Simulation summary

- Sc5Al2N7 (R-3m), +2% uniaxial strain along [0001]: PBE theoretical VBM–CBM gap 0.39 eV
- wurtzite InSb, biaxially strained by +1.2% in the (11$\bar{2}$0) plane: PBE c-axis length 7.761 Å, calculated density 5.358 g/cm³, average nearest-neighbor distance 2.869 Å, shortest Sb–X distance (X in the first shell) 2.869 Å, distance from Sb to its farthest first-shell neighbor 2.893 Å, out-of-plane strain ε$_⊥$ for the (11$\bar{2}$0) orientation -0.811 % [experiment: InSb (P63mc): a = 4.571, c = 7.522 Å (nanostructure, X-ray diffraction); unstrained InSb (zincblende, F-43m): density = 5780 kg/m³ (298 K)]